PBEsol+DMFT predicts that Fe6InGe (P4/mmm) has a theoretical bandgap energy of 0.00 eV.

HSE06 predicts that the (110) surface of Sc2Ag3 (I4/mmm) (9.8 Å film) has a theoretical bandgap energy of 0.00 eV.

HISS gives a (110)-oriented HoPO4 surface (No. 141) (4.9 Å film) a theoretical bandgap energy of 6.84 eV.

r2SCAN gives a (001)-oriented slab of Mg2Pd2Ga3 (about 12 Å thick (on the ordered crystal's own axes), with Al for the outermost Ga) a theoretical bandgap energy of 0.00 eV.

HSE12s gives AgInSn (No. 160) a theoretical bandgap energy of 0.00 eV.

r2SCAN predicts that a (001)-oriented Na2HgF4 surface (No. 12) (10.2 Å film) has a theoretical bandgap energy of 3.07 eV.

r2SCAN predicts that InAgCu6Ni4Sn4 (No. 12) has a theoretical bandgap energy of 0.00 eV.

HSE06 predicts that a (010)-oriented Sn5S6 surface (No. 12) (11.2 Å film) has a theoretical bandgap energy of 1.16 eV.

BLYP gives a (10-10)-oriented K5CuSb2 surface (No. 166) (6.8 Å film) a theoretical bandgap energy of 0.00 eV.

HSEsol gives a sheet of MgWO4 (C2/c) (2 layers) a theoretical bandgap energy of 5.56 eV. Measurements on bulk MgWO4 (wolframite, monoclinic, P2/c) find a band gap of 4.06 eV.

HSE06 predicts that Ba4SrCaO6 (C2/m) has a theoretical bandgap energy of 3.51 eV.

HSE06 gives the (110) surface of Rb2Co2NiS4 (Fmmm) (4.9 Å film) a theoretical bandgap energy of 1.27 eV.

HSE06 gives the (001) surface of Rb2CdO2 (Pbcn) (6.3 Å film) a theoretical bandgap energy of 1.81 eV.

HISS gives a (010)-oriented Ti2CoNiSi2 surface (No. 26) (13.8 Å film) a theoretical bandgap energy of 0.00 eV.

r2SCAN+SOC predicts that a (100)-oriented VIr5 surface (No. 65) (7.6 Å film) has a theoretical bandgap energy of 0.00 eV.

PBEsol predicts that BaRuPF (No. 129) has a theoretical bandgap energy of 0.00 eV.

DD-r2SCANH gives Ge2TiSiO8 (No. 47) a theoretical bandgap energy of 3.72 eV.

HISS predicts that CrGaSe3 (P21/m) has a theoretical bandgap energy of 1.69 eV.

r2SCAN gives a (110)-oriented Cs2Sb surface (No. 62) (8.8 Å film) (remark: doubtful: the gap is so narrow that the bands may be crossed or inverted) a theoretical bandgap energy of 0.07 eV.

PBEsol gives a (001)-oriented slab of ThN (about 13 Å thick, with Zr for the outermost Th) a theoretical bandgap energy of 0.00 eV.

HISS predicts that a (11-20)-oriented RhAl3 surface (No. 194) (6.4 Å film) has a theoretical bandgap energy of 0.00 eV.

LDA predicts that the (110) surface of Ag2HgGeS2Te2 (Fmm2) (15.0 Å film) has a theoretical bandgap energy of 0.42 eV.

HSE06 predicts that a (110)-oriented CuZnBi surface (No. 216) (4.4 Å film) has a theoretical bandgap energy of 0.00 eV.

r2SCAN gives a (010)-oriented imiterite Ag2HgS2 surface (15.7 Å film) a theoretical bandgap energy of 0.83 eV.